Simulation summary

crystal, symmetry, case, measured, theory, remark, result
GeSi5N8, I-4, +3% biaxial strain in the (100) plane, -, GFN1-xTB (tight binding), -, calculated smallest direct gap 3.341 eV
TaVMoO₈, Cm, -2.25% biaxial strain in the (010) plane, -, PBEsol, -, "energy relative to the unstrained cell 15.57 meV/atom; mean in-plane stress, positive in tension -8.333 GPa"
Ba2ZrTiO6, P4/mmm, -0.8% biaxial strain in the (110) plane, -, PBE, -, strain normal to the (110) plane 0.528 %
AlGa₅N₆, Cm, -, -, GFN1-xTB (tight binding), -, volume 12.8 Å³ per atom
BeZnO2, P3m1, -, -, GW (G0W0@PBE), -, calculated smallest direct gap 3.955 eV
ordered In₀.₇₅Ga₀.₂₅P, R3m, -, -, PBEsol, doubtful: it includes the strain energy of another functional's geometry, formation energy -0.22 eV per atom
ordered Sn₀.₂₅Si₀.₇₅C, P3m1, -, -, RPBE+D3(BJ), -, calculated smallest direct gap 2.732 eV
ordered In₀.₅Al₀.₅N, P3m1, -, "In0.5Al0.5N (alloy, wurtzite, P63mc): optical gap = 2.56 eV (film, sputtered on sapphire, degenerate n-type 10^20-10^21 cm-3, Burstein-Moss shifted)", LAK, -, calculated band gap 1.62 eV
TiNbO₄, Cmmm, -, -, PBE, -, density of states within about 0.2 eV of the Fermi level 0.596 states/eV per atom; energy relative to the P-421m structure -2.31 meV/atom
In₄YSc₃N₈, P3m1, -, -, PBEsol, doubtful, hole mass (harmonic mean over directions) 3.982 m_e
w-BN, -, -1.5% uniaxial strain along [0001], unstrained BN (F-43m): volume = 5.91 Å³/atom (diffraction), MACE-MPA-0+D3(BJ) (machine-learned potential), -, volume 5.7 Å³ per atom
marcasite-type RuAs₂, -, -, volume = 16.61 Å³/atom (diffraction), RPBE, -, volume 18.0 Å³ per atom
ZrSiO₄, Cmmm, -, "ZrSiO4 (zircon, I41/amd): bulk modulus = 227 GPa (single crystal, 298 K, assumed K' of 6.5; data considered anomalous, high-pressure X-ray diffraction)", rigid-ion Morse (force field), doubtful: it relaxed to a cell whose proportions differ from the given one's by over 8%, bulk modulus 286 GPa
LiAgB₂Si₂, P3̄m1, -, -, PBE, -, formation energy 0.14 eV per atom
La5YO9, P3m1, -, -, PBE, doubtful, electron effective mass 1.87 electron masses
TaZr₄Ti₃Si₈, Pm, -, -, MACE-MPA-0 (machine-learned potential), without LO-TO splitting, highest zone-center phonon 390 cm⁻¹